Compound, Space group, Case, Method, Remark, Result, lab value
InSc2YN4, "I-4m2, no. 119", +1.2% (110) biaxial strain, PBE, -, calculated E_gap 0.74 eV, -
Mn2Co3Pd3, P-4m2, -, MACE-MPA-0 (machine-learned potential), -, single-crystal elastic constant C44 94.32 GPa, -
InSe, "R3m, no. 160", pressure: 1.5 GPa, optB86b-vdW, -, calculated lowest direct bandgap 0.281 eV, "InSe (rhombohedral, R3m) at ambient pressure: smallest direct gap = 1.35 eV"
NaCrP2S7, C2, +1.2% biaxial strain in the (001) plane, PBE, -, longest P bond length in the first coordination shell 2.145 angstrom; (001) out-of-plane strain -0.646 %, -
ZnMgTe2, "Pmn21, no. 31", -, PET-OMat-S+D3(BJ) (machine-learned potential), -, E_form -0.58 eV atom⁻¹, -
In6P5As, "Cm, no. 8", -, PBEsol, -, CBM effective mass 0.03 m_e, -
Ge2MoCrTe6, -, "sheet, +1% uniaxial strain in its plane, at right angles to a shortest lattice vector", HSE06, -, total magnetic moment per atom 0.60 Bohr magnetons per atom, -
Ga4As3Sb, Amm2, -, PBE+D3, -, E_form -0.29 eV atom⁻¹, -
Hf2Ge, "I4/mcm, no. 140", +1% (001) biaxial strain, PBE, -, average volume per atom 19.8 Å3/atom, -
cubic GeTe, Fm-3m, -, BLYP, -, average volume per atom 29.7 Å3/atom, volume = 26.81 Å³/atom (diffraction)
Ni3PdCo3, "R3, no. 146", -, revPBE, -, E_form 0.04 eV atom⁻¹, -
PdPt2Ni9, "P4/mmm, no. 123", -, EAM (force field), -, GH 68.47 GPa; Young's modulus (Voigt–Reuss–Hill average) 184.1 GPa; single-crystal elastic constant C11 249.1 GPa; single-crystal elastic constant C12 172.1 GPa; single-crystal elastic constant C13 171.0 GPa; single-crystal elastic constant C33 246.1 GPa, -
GaAsS2Se2, Pm, on the lattice of GaVS2Se2, LDA, -, calculated E_gap 0.00 eV, -
CdIn4As4S, R3m, -, LDA, -, E_form -0.29 eV atom⁻¹, -
CaBe2Ge2-type Ir2LaSi2, -, +2% axial strain along [001] at fixed cross-section, optB88-vdW, -, calculated E_gap 0.00 eV, "unstrained Ir2LaSi2 (P4/nmm): band gap = 0 eV (a metal, no gap)"
ZrFe2BaO6, "R3, no. 146", -, PBE, doubtful, CBM effective mass 6.46 m_e, -